CoFe$_{2}$NiPt$_{3}$Rh in #6, 2/2 superlattice
functional: DFT-PBE
magnetic moment: 1.24 μB/atom

GaInSe$_{2}$, two-dimensional structure, parallel-stacked bilayer, Se on top of Se
functional: hybrid DFT (HSE06)
remark: doubtful
EA: 4.28 eV

AsGa$_{4}$In$_{2}$PSb$_{4}$ in #156, 1/1 superlattice
functional: PET-MAD-S 1.6 (machine-learned potential)
elastic constant C$_{44}$: 26.36 GPa

LaNbO$_{8}$ScTa in #1, 2/2 superlattice
functional: DFT-PBEsol
density ρ: 6.625 g/cm³
average nearest-neighbor distance ⟨d$_{NN}$⟩: 1.955 Å
lattice parameter a: 6.567 Å
lattice parameter b: 6.567 Å
unit cell dimension c: 7.350 Å
average distance from Nb to its 4 nearest neighbors: 1.876 Å

PtO2, sheet, two layers, parallel, O over O
functional: HSE06@PBE
EA: 5.04 eV

AlC$_{2}$GaY$_{6}$ in #225, 1/1 superlattice
functional: DFT (r2SCAN)
density ρ: 4.698 g/cm³
average nearest-neighbor distance ⟨d$_{NN}$⟩: 2.638 Å
lattice parameter a: 9.743 Å
average distance from Ga to its 12 nearest neighbors: 3.445 Å
average distance from Al to its 12 nearest neighbors: 3.445 Å

SSeSn$_{2}$ in #31
functional: DFT (LDA)
directionally averaged hole effective mass (harmonic mean): 0.233 m0

CdInAlS4, sheet, two layers, turned 180°, S over S
functional: HSE06@PBE
remark: doubtful
ionization potential (IP): 5.73 eV

carbon, two-dimensional structure, bilayer, parallel stacking, C above a hollow site
functional: DFT (LDA)
bilayer binding energy: 0.505 J m-2

WMoSe4 in P-6m2
functional: DFT (LDA)
formation energy from the elements: -0.67 eV atom⁻¹

GeLaPt in #109
functional: r2SCAN+rVV10
remark: doubtful: it includes the strain energy of another functional's geometry
formation energy from the elements: -1.21 eV atom⁻¹

Au$_{3}$Mg in #194
functional: rev-vdW-DF2
calculated band-gap energy: 0.00 eV

AlGaP2 in P-4m2, 3 + 3 superlattice
functional: PBE+D3
directionally averaged hole effective mass (harmonic mean): 0.284 m0

BiNi$_{3}$SbSn$_{2}$ in #6, 2/2 superlattice
functional: DFT (r2SCAN)
calculated band-gap energy: 0.00 eV

MnP in Pnma
functional: PET-OMat-S (machine-learned potential)
V/N: 12.1 Å^3/atom
experiment: volume 12.34 Å³/atom (diffraction)

face-centered cubic palladium
functional: MS2
V/N: 14.6 Å^3/atom
experiment: volume 14.75 Å³/atom (diffraction)

SSb$_{2}$SeTe, two-dimensional structure, two monolayers in the same orientation, tellurium above sulfur
functional: PBEsol+D3(BJ)
calculated minimum direct band gap: 0.263 eV

indium sulphide, two-dimensional structure, bilayer, parallel stacking, S above subsurface S
functional: PET-OMAD-S+D3(BJ) (machine-learned potential)
bilayer binding energy: 0.526 J m-2

ZrSSe, sheet, two layers, turned 180°, Se over Zr
functional: PBE+D3(BJ)
calculated band-gap energy: 0.55 eV

CoNiPd in #156
functional: PET-OMat-S (machine-learned potential)
V/N: 12.5 Å^3/atom

HgZnTe2 in P3m1
functional: Stillinger-Weber (force field)
V/N: 30.9 Å^3/atom

In2AlGaSSe3 in P3m1, 2 + 2 superlattice
functional: r2SCAN+D3(BJ)
calculated band-gap energy: 0.97 eV

Cd$_{2}$SeTe$_{3}$Zn$_{2}$ in #25
functional: PET-OMat-S (machine-learned potential)
polycrystalline shear modulus in the Voigt-Reuss-Hill approximation: 17.90 GPa
modulus of elasticity (Hill average): 46.79 GPa
polycrystalline Poisson's ratio ν (Hill average): 0.307
longitudinal sound speed in the polycrystalline material: 3.438 km/s
aggregate shear-wave velocity V$_{S}$: 1.814 km/s
Debye temperature (elastic): 191.8 K

PdNiSiGe in P21, 2 + 2 superlattice
functional: DFT-PBEsol
V/N: 13.9 Å^3/atom

SSeW, two-dimensional structure, bilayer, 180° twist, Se on top of S
functional: HSE06@PBE
remark: doubtful
ionization potential (IP): 6.01 eV

AlGaO$_{8}$P$_{2}$ in #5, 2/2 superlattice
functional: DFT (r2SCAN)
directionally averaged hole effective mass (harmonic mean): 3.008 m0

B$_{6}$Fe$_{4}$NiPt in #38, 1/1 superlattice
functional: DFT-PBE
formation energy from the elements: -0.25 eV atom⁻¹

GaO$_{3}$Sc in #161
functional: DFT-PBEsol
V/N: 10.6 Å^3/atom

LiNaNbO$_{6}$Ta in #146, 1/1 superlattice
functional: SevenNet-0 (machine-learned potential)
elastic constant C$_{44}$: 42.14 GPa
ω$_{max}$(Γ) of the simulation cell: 886.8 1/cm
polycrystalline Poisson's ratio ν (Hill average): 0.281
longitudinal sound speed in the polycrystalline material: 5.399 km/s
aggregate shear-wave velocity V$_{S}$: 2.982 km/s
Debye temperature (elastic): 434.3 K

Ti2TaNbRu4 in P4/mmm
functional: rSCAN
calculated band-gap energy: 0.00 eV

Hf2Ti2CN in I-4m2, 1 + 1 superlattice
functional: AM05
DOS near E$_{F}$ (about ±0.4 eV): 0.545 states/eV per atom

CoCu in #164
functional: DFT-PBEsol
calculated band-gap energy: 0.00 eV